At the DFT-r2SCAN level, HgLi (space group P63/mmc) shows a mean atomic volume of 20.1 Å^3/atom. In the lab, HgLi (Pm-3m) shows a volume of 17.76 Å³/atom (diffraction).
At the DFT-r2SCAN level, ReRbO4 (space group I-42m) shows a crystallographic density Dx of 4.35 g/cm^3 and a cohesive energy of the solid of 5.28 eV/atom. Measurements on ReRbO4 (H0_4, I41/a) find a density of 4.99 g/cm³.
At the r²SCAN+U level, CoSr2O4 (space group Ama2) shows a mean atomic volume of 15.5 Å^3/atom.
According to HSEsol, TlRbCs2Br6 (space group Fm-3m) has a calculated minimum vertical gap between the valence and conduction bands of 2.81 eV, a calculated Eg^SOC of 2.70 eV, a crystallographic density Dx of 4.22 g/cm^3 and an E_compound − E_competing phases of 46 meV/atom.
At the DFT-PBEsol level, Pb6Te5I2 (space group C2/m) shows a magnetic moment of 0.00 μB per atom.
At the DFT-r2SCAN level, Ti2H5 (space group P4/mmm) shows a mean atomic volume of 6.2 Å^3/atom.
At the DFT-r2SCAN level, Mg3Ir3Ga2 (space group P-4m2) shows a mean atomic volume of 14.8 Å^3/atom.
According to r²SCAN+U, NiYBa2O6 (space group Fm-3m) has a largest site-resolved magnetic moment of 0.17 μ_B, a magnetic polarization J of 0.08 T, a magnitude of the spin polarization at the Fermi level of 100 % and an energy change from FM to the most stable non-FM ordering of 52 meV per magnetic atom.